{"formula": "LiY2Rh3", "sg": "R-3m", "xc": "r2SCAN meta-GGA", "ρ [g/cm^3]": 7.89, "signed distance to the hull of all other phases (positive above) [meV atom⁻¹]": 68, "energy of cohesion [eV/atom]": 4.97, "Fermi-level density of states [per eV per atom]": 0.62}
{"formula": "EuCuGa3", "sg": "I4mm", "xc": "r2SCAN meta-GGA", "calculated band-gap energy [eV]": 0.00}
{"formula": "Ba4Ca2Al9", "sg": "R-3m", "xc": "r2SCAN meta-GGA", "ρ [g/cm^3]": 3.54, "signed distance to the hull of all other phases (positive above) [meV atom⁻¹]": 38, "energy of cohesion [eV/atom]": 3.26, "Fermi-level density of states [per eV per atom]": 0.54}
{"formula": "orthorhombic perovskite CsSrCl3", "xc": "r2SCAN+rVV10", "magnetic moment [Bohr magnetons per atom]": 0.00}
{"formula": "MoC gate on 2.2 nm of HfO2 over 1 nm of SiO2 with a capping plane containing 2 Y and a contact plane containing 2 Ta and 2 Ti", "xc": "DFT (PBE)", "work of separation (WoS) [J/m2]": 5.25}
{"formula": "CsLiY2O4", "sg": "R3m", "case": "element: Li, temperature: 600, vacancies: 2", "xc": "PET-MAD corrected by r2SCAN, by classical dynamics", "log₁₀ Dtr of Li (or upper bound) at 600 K for a vacancy fraction of 2% on its sublattice (classical MD, DFT-corrected potential) [cm²/s]": -5.20, "log Li-ion conductivity (or upper bound) at 600 K with 2% Li vacancies [log₁₀ of S/cm]": -0.55, "Arrhenius barrier E_act for Li diffusion at a vacancy fraction of 2% on Li sites, by MD with a DFT-corrected force field [eV]": 0.20}
{"formula": "SrP2N4", "sg": "P21", "xc": "r2SCAN meta-GGA", "magnetic moment [Bohr magnetons per atom]": 0.00}
{"formula": "NaInSe2", "sg": "R-3m", "xc": "r2SCAN+rVV10", "cell volume per atom [Å^3/atom]": 23.7, "experiment": "volume = 23.79 Å³/atom (diffraction)"}
{"formula": "YRhP", "sg": "P-62m", "xc": "DFT (PBE)", "magnetic moment [Bohr magnetons per atom]": 0.00}
{"formula": "ErNi2P2", "sg": "I4/mmm", "xc": "r2SCAN meta-GGA", "remark": "4f levels left out", "calculated band-gap energy [eV]": 0.00}
{"formula": "crystal of InAs with zinc doping of 10^18.6 per cm³, thermally annealed at 375 °C following 400 °C growth at anion share 0.5 under hydrogen at 10^−2.5 bar", "xc": "VASP (PBEsol)", "common logarithm of the number of holes per cubic centimeter": 18.68, "log10 of the solubility limit in cm⁻³": 20.11, "supersaturation of the dopant [eV]": -0.392}
{"formula": "AgV2SbO8", "sg": "C2/m", "case": "N_O defect", "xc": "r2SCAN, against HSE06's band edges", "acceptor ionization energy [eV]": 1.37, "distance of the deepest charge transition level from the closer band edge [eV]": 1.37}
{"formula": "NV⁻ defect with one side germanium atom in cubic SiC strained by (−2, −2, 0)% and containing 2.4% carbon-13 and 2% silicon-29", "xc": "r2SCAN hyperfine tensors in a cluster-correlation expansion", "inhomogeneous dephasing time T2* [µs]": 0.730, "transverse relaxation time T2 [ms]": 1.41}
{"formula": "SrBi2O6", "sg": "P-31m", "xc": "HSE06 hybrid DFT", "calculated band-gap energy [eV]": 2.80, "experiment": "optical gap = 2.0 eV (diffuse reflectance)"}
{"formula": "tetragonal SrTiO3", "sg": "I4/mcm", "xc": "r2SCAN+rVV10", "magnetic moment [Bohr magnetons per atom]": 0.00}
{"formula": "CsZr2Sn2Te2", "sg": "I4/mmm", "xc": "r2SCAN meta-GGA", "formation energy [eV/atom]": -0.79}